DFT results

rhombohedral FeLaO₃ (R-3c) (under biaxial strain of +1.2% in the (0001) plane) was studied in PBEsol (remark: doubtful), where its average volume per atom equals 11.3 Å3/atom. When unstrained FeLaO3 (Pnma) is measured, the volume is 12.11 Å³/atom (diffraction).
Fe₄Y₂Si₃Ge (Amm2) (under biaxial strain of -1.2% in the (001) plane) was studied in HSE06, where its average volume per atom equals 14.6 Å3/atom.
RuPtNiAl3 (P4mm) was studied in r2SCAN-L, where its average volume per atom equals 13.2 Å3/atom.
Within HSE06, Mg3CuAg2 (P4/mmm) is found to have an average volume per atom of 17.6 Å3/atom.
Within PBEsol, Mg₅CaP₄ (P-3m1) (under biaxial strain of +1.6% in the (0001) plane) is found to have an average volume per atom of 20.6 Å3/atom.
AlGa₂InAs₄ (Amm2) (-3% [100] uniaxial strain) was studied in LDA, where its average volume per atom equals 23.2 Å3/atom.
SrIn2O4 (Pnma) (-1.2% uniaxial strain along [001]) was studied in r2SCAN+rVV10, where its average volume per atom equals 13.1 Å3/atom. When unstrained SrIn2O4 (Pnma) is measured, the volume is 13.10 Å³/atom (diffraction).
CdB (R-3m) was studied in BEEF-vdW (remark: doubtful: it relaxed to a cell whose proportions differ from the given one's by over 8%), where its average volume per atom equals 14.6 Å3/atom.
Within PBEsol, SnV (P2₁3) is found to have an average volume per atom of 17.3 Å3/atom.
Within HSE06, MgTe (R3m) is found to have an average volume per atom of 33.8 Å3/atom. Experiment gives MgTe (P63mc) a volume of 33.00 Å³/atom (diffraction).
HgAg₂GeSSe₃ (Cm) (under biaxial strain of +0.5% in the (001) plane) was studied in PET-OMAD-S (machine-learned potential), where its average volume per atom equals 25.0 Å3/atom.
SnAg₂Ca (Fm-3m) was studied in PBEsol, where its average volume per atom equals 20.8 Å3/atom.
In2AlBAs4 (Amm2) was studied in PET-OMAD-S (machine-learned potential), where its average volume per atom equals 22.8 Å3/atom.
Within PBE0, Ga₄InSb₅ (R3m) (under biaxial strain of +1.2% in the (0001) plane) is found to have an average volume per atom of 30.6 Å3/atom.
PtPdSr₆Ba₄ (C2/m) was studied in PBEsol (remark: doubtful: it relaxed to a cell whose proportions differ from the given one's by over 8%), where its average volume per atom equals 47.2 Å3/atom.
Fe₂Pb₂OS₂F₂ (I4/mmm) (under biaxial strain of -3% in the (001) plane) was studied in r2SCAN, where its average volume per atom equals 16.0 Å3/atom.
Within PBEsol, Rb2TeCl4I2 (I4/m) is found to have an average volume per atom of 35.1 Å3/atom.
Within r2SCAN, CuPdTiHf (P4mm) is found to have an average volume per atom of 16.1 Å3/atom.
Al₅As₄Sb (R3m) was studied in HSE06, where its average volume per atom equals 24.2 Å3/atom.
hcp Au (P6₃/mmc) (+0.5% [11-20] uniaxial strain) was studied in LDA, where its average volume per atom equals 16.9 Å3/atom. In experiments on unstrained Au (P63/mmc), the volume is 17.77 Å³/atom (diffraction).
Within r2SCAN+SOC, AlPt₂MgSc (I-4m2) is found to have an average volume per atom of 17.8 Å3/atom.
Within r2SCAN, ZrHgCu₂Se₂Te₂ (Fmm2) is found to have an average volume per atom of 27.3 Å3/atom.
Co₃Ti (R-3m) was studied in MACE-MPA-0 (machine-learned potential), where its average volume per atom equals 11.7 Å3/atom. Experimentally, Co3Ti (Pm-3m) has a volume of 11.38 Å³/atom (diffraction).
half-Heusler NiLuSb (F-43m) (4 GPa) was studied in PET-OMAD-S (machine-learned potential), where its average volume per atom equals 19.1 Å3/atom. In experiments on NiLuSb (F-43m) at ambient pressure, the volume is 20.04 Å³/atom (diffraction).
Zn₃Hg₂S₂Te₃ (R3m) was studied in Stillinger-Weber (force field), where its average volume per atom equals 26.7 Å3/atom.
Within r2SCAN, Ag₄SrBa (Immm) is found to have an average volume per atom of 28.2 Å3/atom.
ZnPd₅ (Cmmm) was studied in HSE06, where its average volume per atom equals 14.7 Å3/atom.
Within PET-OMat-S (machine-learned potential), Sc3GaN4 (Pmmm) (+2.4% biaxial strain in the (010) plane) is found to have an average volume per atom of 11.5 Å3/atom.
ZrTiP2O (C2/m) was studied in SevenNet-0 (machine-learned potential), where its average volume per atom equals 16.9 Å3/atom.
Within SevenNet-0 (machine-learned potential), CuIrLa₂C (P4/mmm) is found to have an average volume per atom of 22.3 Å3/atom.
Within HISS, Hf2ZrGa3 (Cmmm) (+1.5% biaxial strain in the (001) plane) is found to have an average volume per atom of 18.6 Å3/atom.
Within rev-vdW-DF2, Hf₃ScC₂S₂ (P3m1) is found to have an average volume per atom of 14.7 Å3/atom.